First-principles data

Compound; Symmetry; System; observed; Functional; Remark; Result
triclinic Sn₄BiAs₂; P1, No. 1; -; -; LDA; -; density of electronic states g(E) within roughly 0.4 eV on either side of the Fermi level 0.292 states/eV per atom
tetragonal LiCa₂CuO₄; P4/mmm, No. 123; -; -; N12; -; theoretical band gap 0.19 eV
orthorhombic C₁₄H₈ClNO₂; P2₁2₁2₁, No. 19; at p = 3 GPa; -; DSH; -; theoretical band gap 3.59 eV
trigonal Ni₂Pd₄Cu₃Sn₃; P3m1, No. 156; -; -; PBEsol; -; E_form -0.26 eV per atom
tetragonal tin monocarbide; P4̄m2, No. 115; -; -; HSE06; doubtful: it includes the strain energy of another functional's geometry; E_form 1.31 eV per atom
Hf2Nb3WN6; Amm2; -; -; HSE06; -; theoretical band gap 0.00 eV
tetragonal neptunium(IV) chloride; I4₁/amd, No. 141; -; -; PBEsol+SOC; -; magnetic moment per atom 0.53 Bohr magnetons per atom
hexagonal Zr₂NiAs₂; P6₃/mmc, No. 194; -; -; HSE06; -; E_form -1.21 eV per atom
Cr2B; I4/mcm; +1% biaxial strain in the (001) plane; -; PBEsol; -; "density of electronic states g(E) within roughly 0.2 eV on either side of the Fermi level 0.903 states/eV per atom; energy relative to the unstrained structure 3.388 meV per atom; mean in-plane stress (negative in compression) 5.557 GPa"
tetragonal TaMn₃Pd₁₂; P4/mmm, No. 123; -; -; r2SCAN; -; average volume per atom 15.0 Å³/atom
rhombohedral ZnHfO₃; R3̄c, No. 167; -; -; PBEsol; -; E_form -2.72 eV per atom
tetragonal Sr₂CuGaO₃S; P4/nmm, No. 129; +1.8% shear deformation between [001] and [110]; -; HSE06; -; "mean nearest-neighbour (NN) spacing 2.183 angstrom; shortest center-to-vertex distance in the O coordination polyhedron 1.874 angstrom; longest O–neighbour distance in the first coordination sphere 1.971 angstrom"
monoclinic TaRuCu₃Pt; Cm, No. 8; Cm chemical order, 42% hetero-pairs; -; HISS; -; theoretical band gap 0.00 eV
1T-niobium(IV) selenide; -; -; NbSe2 (P-6m2): volume 22.24 Å³/atom (diffraction); GFN1-xTB (tight binding); -; average volume per atom 17.3 Å³/atom
trigonal LaTaN₂O; P3₂21, No. 154; -; -; LDA; -; average volume per atom 12.8 Å³/atom
stannite-type Cu₂ZnSiTe₄; -; -1.5% isotropic strain within the (110) plane; unstrained Cu2ZnSiTe4 (stannite, I-42m): band gap 1.47 eV (300 K, direct); GW (G₀W₀@r²SCAN); -; theoretical direct band gap 0.968 eV